Crystal; Symmetry; Case; Functional; Remark; Result; measured
TiPt3Se8; C2/m, monoclinic; under biaxial strain of -1.2% in the (100) plane; r2SCAN+D3(BJ); -; mean atomic volume 21.6 Å^3/atom; -
Li6BiSbO8; P2, monoclinic; -; GGA-PBEsol; -; mean first-shell distance ⟨R⟩ for the Li site 2.157 angstrom; -
TaNbSi2; R-3m; at 8 GPa; r²SCAN; -; "a-axis length 3.578 angstrom; unit-cell parameter c 17.49 angstrom; density 8.478 g cm⁻³; average nearest-neighbor distance 2.527 angstrom; shortest center-to-vertex distance in the Si coordination polyhedron 2.527 angstrom; longest Si–neighbour distance in the first coordination sphere 2.530 angstrom"; -
CuZnO2; P3m1, trigonal; at the lattice parameters of CdZnO2; r²SCAN; doubtful: a control may not isolate what it is meant to, or may not be quite as described; magnetic moment 0.21 μB/atom; -
Al5BN6; P3m1, trigonal; pressure: 5 GPa; r²SCAN; -; mean atomic volume 9.5 Å^3/atom; -
CrGaO3; R32, rhombohedral; -; GGA-PBEsol; doubtful; directional harmonic mean hole mass ⟨1/m_h*⟩⁻¹ 3.685 mₑ; -
wurtzite ZnTe; P63mc; -; PBE0; -; computed electronic band gap 2.92 eV; ZnTe (P63mc): band gap = 2.3 eV (nanostructure, micro-photoluminescence of single nanowires at room temperature)
RhNi3Al4; P4/mmm, tetragonal; -; MS2; -; average DOS within approximately ±0.2 eV of the Fermi level 0.344 states/eV per atom; -
Mg3Be3Zn2S8; C2/m; -; GGA-PBE; -; electron effective mass 0.63 mₑ; -
TiGeC2; P63mc, hexagonal; under biaxial strain of +0.8% in the (0001) plane; GW (G0W0@PBE); -; computed lowest direct bandgap 1.704 eV; -
SnGe5; C2/m, monoclinic; under biaxial strain of +1% in the (001) plane; GGA-PBE; -; "E_strained − E_unstrained 1.554 meV per atom; direction-averaged in-plane stress σ_ip (positive for tension) 1.049 GPa"; -
CaPbZr2O6; P4/mmm, tetragonal; -; GW (G0W0@PBE); -; computed lowest direct bandgap 3.417 eV; -
Hf4C3N; R-3m, rhombohedral; -; GGA-PBEsol; -; formation enthalpy -1.31 eV/atom; -
LiFeSb2O7; C2; -; PBE+U; -; magnetic moment 0.00 μB/atom; -
HgSO4; Pmn21, orthorhombic; -; GGA-PBEsol; -; mean atomic volume 12.8 Å^3/atom; volume = 12.65 Å³/atom (diffraction)
vaterite CaCO3 (Ama2 model); -; under biaxial strain of -1% in the (001) plane; PBE+D3(BJ); -; computed electronic band gap 4.53 eV; -